ScInBN3 in P3m1, trigonal by GGA-PBEsol => hole mass (harmonic mean over directions) 0.641 m_e
tin(IV) oxide in P3221, trigonal by GGA-PBEsol => static dielectric constant 8 [measured: SnO2 (cassiterite, P42/mnm): static permittivity = 14 (natural mineral, dielectric-liquid separation method)]
silicon(IV) oxide in C2221, orthorhombic by GGA-PBEsol => volume 15 Å³ per atom [measured: volume = 15.08 Å³/atom (diffraction)]
PdIrSi in Amm2 by GGA-PBEsol => density 12.97 g/cm³, mean distance to the nearest neighbour 2.368 Å, lattice constant a 3.708 Å, lattice constant b 11.16 Å, lattice constant c 6.061 Å, mean distance from the Ir site to its first shell of neighbours 2.695 Å
CuAu-type InGaP2, (001)-plane biaxial strain: +3% by GGA-PBE (remark: doubtful) => mean electronic relative permittivity 12.56
Ti3SiO8 in P2/m, monoclinic, (001) in-plane biaxial strain of -3.6%, no out-of-plane cell relaxation by GFN1-xTB (tight binding) => mean electron effective mass 1.39 electron masses
LiMg6CrO8 in P4/mmm, tetragonal by PBE+U => formation energy -2.9 eV per atom
MnAl2Te4 in I-42m by HSEsol => largest spin moment on one atom 4.431 μB
MnFePd3Ni3 in Pmmm, orthorhombic by GGA-PBEsol => longest distance from Pd to its first shell of neighbours 2.696 Å
normal spinel magnesium orthostannate in Fd-3m, cubic by rigid-ion Morse (force field) => volume 12 Å³ per atom
Fe2CoPt in R3m, rhombohedral by EAM (force field) => elastic constant C44 42.19 GPa, Poisson's ratio (Hill average) 0.369, longitudinal speed of sound in a polycrystal 4.145 km/s, transverse speed of sound in a polycrystal 1.887 km/s, elastic Debye temperature 275.1 K
zinc-blende cadmium(II) selenide, (001)-plane biaxial strain: +1% by GGA-PBEsol => calculated band gap 0.4 eV [measured: unstrained CdSe (sphalerite, F-43m): band gap = 1.7 eV (300 K, direct)]
MgZn3O4 in P3m1, trigonal, (0001)-plane biaxial strain: -1.2% by GGA-PBEsol => volume 12 Å³ per atom
Ge3SiO8 in C2/m, monoclinic by GGA-PBE => density 5.563 g/cm³, mean distance to the nearest neighbour 1.843 Å, lattice constant a 8.833 Å, lattice constant b 5.711 Å, lattice constant c 9.878 Å, β of the conventional cell 116.3 °
CrNbS2O10 in P4, +1% uniaxial strain along [100] by GGA-PBEsol => volume 11 Å³ per atom
BaSr3F8 in R-3m, rhombohedral, (0001)-plane biaxial strain: +0.5% by PET-MAD-S 1.6+D3(BJ) (machine-learned potential) => energy relative to the unstrained cell 0.316 meV/atom, mean in-plane stress, positive in tension 0.596 GPa
Ba2TiSnO6 in P4/mmm, tetragonal, (100)-plane biaxial strain: -0.8% by GGA-PBEsol => energy relative to the unstrained cell 1.982 meV/atom, mean in-plane stress, positive in tension -2.753 GPa
Al2Pb in I4/mmm, tetragonal by rev-vdW-DF2 (remark: doubtful: it relaxed to a cell whose proportions differ from the given one's by over 8%) => elastic Debye temperature 103.5 K
matlockite-type bismuth(III) oxyiodide by r2SCAN+rVV10 => mean electron effective mass 0.30 electron masses
Ba2TiMoO6 in Fm-3m by vdW-DF2 => volume 14 Å³ per atom
strontium magnesium niobate in P-3m1, trigonal by WC (remark: doubtful) => hole mass (harmonic mean over directions) 1.236 m_e
Au2ZnSnO4 in P-3m1, trigonal by LDA => density of states within about 0.2 eV of the Fermi level 0.602 states/eV per atom
Ga5PAs4 in R3m, rhombohedral by GGA-PBE => mean electron effective mass 0.03 electron masses
OsSbSe in P21/c by PW91 (remark: doubtful) => hole mass (harmonic mean over directions) 0.730 m_e